First-principles data

tungstenite (WS2) (P6_3/mmc), (0001) plane strained biaxially by +3% / LDA / electron band mass 0.40 m_e
cubic SrTiO3 (Pm-3m), uniaxial [110] strain of +2.4% / r2SCAN / electron band mass 0.60 m_e [lab value: SrTiO3 (Pm-3m): electron mass 1.8 mₑ (roughly, a density-of-states mass, at light doping, below 9 K, from the electronic specific heat, on Nb-doped single crystals)]
4H-Si (P63/mmc), +2% biaxial strain in the (11-20) plane / PBEsol (remark: doubtful: the gap is so narrow that the bands may be inverted) / electron band mass 0.31 m_e [lab value: unstrained Si (phase not stated): electron mass 0.19 m_e (smallest effective mass)]
natisite-type Li2TiGeO5, P = 5 GPa / LDA / electron band mass 2.51 m_e
InVO4 (I4_1/a), +1.5% axial strain along [110] at fixed cross-section / PBEsol / electron band mass 1.12 m_e
GaAl3N4 (P-43m), +1.6% biaxial strain in the (001) plane, other dimensions held / PBEsol / electron band mass 0.40 m_e
ZrSeS (P3m1), at the lattice parameters of SnSeS / r2SCAN+D3(BJ) / electron band mass 0.67 m_e
Zn2SSe (P3m1), +1% axial strain along [0001] at fixed cross-section / PBEsol / electron band mass 0.13 m_e
ScAlSi2O7 (C2) / PBE / electron band mass 1.77 m_e
LaYAl2O6 (I-42m), (001) plane strained biaxially by +2.4% / PBEsol / electron band mass 0.66 m_e
BaPb2Sn3O9 (P4/mmm) / PBEsol / electron band mass 0.22 m_e
Y2ZrO5 (Pnma), uniaxial [001] strain of +1% / PBEsol / electron band mass 0.56 m_e